Simulation summary

Crystal; Symmetry; System; Theory; Remark; Result; measured
SrAgO2; C2/m; +2.4% uniaxial strain along [001]; rMGGAC; -; calculated E_g^dir 0.926 eV; -
ZrVSn; I4/mmm; -; PBEsol; -; mean atomic volume 19 Å³/atom; -
AgZnAlTe3; Cm; -; PBEsol+U; -; mean atomic volume 29 Å³/atom; -
Ca3SeC3; P-6m2; -2.25% uniaxial strain along [0001], other dimensions held; r²SCAN; -; calculated band-gap energy 1.5 eV; -
Mg4TaNbN6; Cm; -; PBEsol; -; mean atomic volume 13 Å³/atom; -
CaIn2Se4; I422; -; LDA; doubtful; electron effective mass 0.32 m0; -
GaAlS3; R32; -; PBEsol; -; Debye characteristic temperature from elastic data 444.9 K; -
Li2ZnGeS2Se2; C2; -; optB88-vdW; -; formation energy per atom -0.9 eV per atom; -
ScInGa2N4; P3m1; at 3 GPa; CAM-B3LYP; -; calculated band-gap energy 5.3 eV; -
Ba2PbF6; Immm; -; PBEsol; without LO-TO splitting; highest-frequency Γ mode without LO–TO splitting 308 cm-1; -
AlGa3GeAs2Se; Cm; -; HSE06; -; "mass per unit volume 4.754 g cm⁻³; average nearest-neighbor distance ⟨d_NN⟩ 2.445 Å; unit-cell parameter a 8.078 Å; unit-cell parameter b 8.083 Å; lattice constant c 7.009 Å; ∠(a, c) of the conventional cell 124.9 deg"; -
LaOsSi3; I4mm; -1% biaxial strain in the (001) plane; HSE06; -; mean atomic volume 18 Å³/atom; -
RbNaZrF6; P312; -; PET-MAD-S 1.6 (machine-learned potential); -; "G_H 10.17 GPa; E_Hill 26.65 GPa; stiffness matrix element C11 41.77 GPa; stiffness matrix element C12 23.75 GPa; stiffness matrix element C13 15.15 GPa; stiffness matrix element C33 27.70 GPa"; -
InAl3P3As; Pmm2; -; r2SCAN+D4; without LO-TO splitting; highest-frequency Γ mode without LO–TO splitting 453 cm-1; -
NaInRuH6; P312; -; optB88-vdW; -; calculated E_g^dir 2.035 eV; -
LaPdGe2Sn; I4mm; -; r²SCAN; -; mean density of states in a window of roughly ±0.2 eV centred on E_F 0.258 states/eV per atom; -
CrFePd8Au2; Fmmm; -; PBEsol; not the ground state; calculated band-gap energy 0.0 eV; -
PbHfO3; R3m; -; LDA; -; formation energy per atom -2.9 eV per atom; -
VTiWSi6; P2; -; PET-OMAD-S (machine-learned potential); without LO-TO splitting; highest-frequency Γ mode without LO–TO splitting 424 cm-1; -
ScZn3GaS6; R3m; -; PBEsol; doubtful: the gap is so narrow that the bands may be crossed or inverted; calculated E_g^dir 0.127 eV; -
rock-salt CdO; -; -0.75% biaxial strain in the (110) plane; PET-OMAD-S (machine-learned potential); without LO-TO splitting; highest-frequency Γ mode without LO–TO splitting 282 cm-1; unstrained CdO (rocksalt, Fm-3m): highest zone-centre phonon = 262 cm⁻¹ (infrared measurements)
Lu2In3Ga3N8; P3m1; -; PET-MAD-S 1.6 (machine-learned potential); without LO-TO splitting; highest-frequency Γ mode without LO–TO splitting 692 cm-1; -
Au2ZnSb; R3m; -; MACE-MPA-0 (machine-learned potential); -; "G_H 11.10 GPa; E_Hill 31.74 GPa; stiffness matrix element C11 79.07 GPa; stiffness matrix element C12 66.88 GPa; stiffness matrix element C13 76.57 GPa; stiffness matrix element C33 113.3 GPa"; -
VCo3Al2; P4/mmm; on the lattice of ZrCo3Al2; PBEsol; -; magnetic moment per atom 0.4 Bohr magnetons per atom; -
Zr2Ag3; P4/nmm; +2% biaxial strain in the (100) plane, other dimensions held; r²SCAN; -; lowest optical phonon frequency at Γ (imaginary shown as negative) 50.28 cm-1; -
SrCa2F6; P-31m; -; PBEsol; -; mean atomic volume 17 Å³/atom; -
Ba2Zn2SiSn; P-6m2; -; PBEsol+D3; -; formation energy per atom -0.4 eV per atom; -
SrRu2GeAs; I4mm; +3% biaxial strain in the (001) plane; SCAN; -; mean density of states in a window of roughly ±0.2 eV centred on E_F 0.466 states/eV per atom; -
Ag2CdSnS2Se2; C2; -; r²SCAN; -; electron effective mass 0.08 m0; -
LaAuZn2Sn; I4mm; -; PBEsol; -; mean atomic volume 21 Å³/atom; -
CuAl; Pm-3m; +0.8% biaxial strain in the (001) plane; HISS; -; "mean density of states in a window of roughly ±0.2 eV centred on E_F 0.274 states/eV per atom; mean Fermi velocity ⟨v_F⟩ 9.114 10⁵ m/s; mean in-plane stress σ_∥ (positive = tensile) 0.559 GPa"; -
Ta2Ge; I4/mcm; -; r²SCAN; -; "mean density of states in a window of roughly ±0.2 eV centred on E_F 0.560 states/eV per atom; G_H 95.92 GPa; E_Hill 250.5 GPa; stiffness matrix element C11 318.4 GPa; stiffness matrix element C12 174.6 GPa; stiffness matrix element C13 167.9 GPa"; -